{"compound": "orthorhombic CuSO4", "space_group": "Pmn21", "observed": "CuSO4 (Pnma): volume = 11.30 Å³/atom (diffraction)", "method": "PBEsol", "volume [Å³ per atom]": 11.0}
{"compound": "H4CoO2Cl2", "space_group": "C2/m", "method": "PBE+U", "calculated energy band gap [eV]": 3.32}
{"compound": "Pd3PtGe2Si2", "space_group": "Pm", "method": "PBE", "volume [Å³ per atom]": 15.9}
{"compound": "monoclinic Li2YBiS4", "space_group": "C2/m", "method": "PBEsol", "calculated energy band gap [eV]": 1.95}
{"compound": "tetragonal SnCuS2", "space_group": "P4mm", "system": "P = 2 GPa", "method": "r2SCAN+rVV10", "unit-cell edge length a [Å]": 4.577, "lattice parameter c [Å]": 11.68, "mass density [g cm⁻³]": 5.013, "mean nearest-neighbour distance [Å]": 2.448, "mean bond length between the Cu site and its 4 nearest neighbours [Å]": 2.312}
{"compound": "cubic MgHfAgTl", "space_group": "F-43m", "method": "LDA", "total density of states (TDOS) at E_F [states/eV per atom]": 0.340, "⟨v_F⟩ [10⁵ m/s]": 5.411}
{"compound": "trigonal H2NiO2", "space_group": "P-3m1", "observed": "volume = 7.80 Å³/atom (293 K, diffraction)", "method": "LDA", "volume [Å³ per atom]": 6.8}
{"compound": "tetragonal La2Mn3AuSi4", "space_group": "P-4m2", "method": "PBE", "DOS near E_F (about ±0.2 eV) [states/eV per atom]": 0.692, "spin polarization near the Fermi level [%]": -19.60, "largest local magnetic moment (spin contribution) [Bohr magnetons]": 2.792}